Simulation summary

Within MACE-MPA-0 (machine-learned potential), GeSiO₄ [Pmmm] is found to have an atomic volume of 8.9 Å^3/atom.

MnTiCa₂O₆ [P4/mmm] (at 8 GPa) was studied in DFT-LDA (remark: not the ground state), where its atomic volume equals 10.1 Å^3/atom.

In the lab, Al2O3 (R-3c) shows a volume of 8.48 Å³/atom (diffraction). Within rigid-ion Morse (force field), Al₂O₃ [R3m] is found to have an atomic volume of 8.8 Å^3/atom.

When NbN (P63/mmc) is measured, the volume is 10.55 Å³/atom (diffraction). δ′-NbN [P63/mmc] was studied in GGA-PBEsol, where its atomic volume equals 10.4 Å^3/atom.

In experiments on SnO2 (P42/mnm), the volume is 11.91 Å³/atom (diffraction). Within GGA-PBEsol, rutile SnO2 [P42/mnm] is found to have an atomic volume of 12.1 Å^3/atom.

HfCa₃CAs₂ [P-6m2] was studied in GGA-PBEsol, where its atomic volume equals 23.4 Å^3/atom.

Within DFT-LDA, LiCa2LaTi4O12 [I4/mmm] (at 8 GPa) is found to have an atomic volume of 10.7 Å^3/atom.

AlCuCo₂ [P-6m2] was studied in WC, where its atomic volume equals 11.4 Å^3/atom.

ZrHf₂S₅Se [P3m1] was studied in PBE+D3(BJ), where its atomic volume equals 22.1 Å^3/atom.

In₅PAs₂Sb₂ [R3m] (+3% biaxial strain in the (0001) plane) was studied in GGA-PBE, where its atomic volume equals 33.0 Å^3/atom.

Experimentally, PdS2 (Pbca) has a volume of 18.99 Å³/atom (diffraction). Within revTPSS, cubic PdS₂ is found to have an atomic volume of 17.2 Å^3/atom.

As measured, unstrained TiSrO3 (Pm-3m) has a volume of 11.91 Å³/atom (diffraction). cubic TiSrO₃ (-2% uniaxial strain along [001]) was studied in rigid-ion Morse (force field), where its atomic volume equals 12.0 Å^3/atom.

Within r²SCAN, Au₃Pd [I4/mmm] is found to have an atomic volume of 16.9 Å^3/atom.

TiCdPAs [R3m] was studied in GGA-PBEsol, where its atomic volume equals 24.1 Å^3/atom.

Within GGA-PBEsol, GaCu₃N [Pm-3m] (at 5 GPa) is found to have an atomic volume of 11.7 Å^3/atom.

ZnMgAsF [P3m1] was studied in GGA-PBEsol, where its atomic volume equals 20.3 Å^3/atom.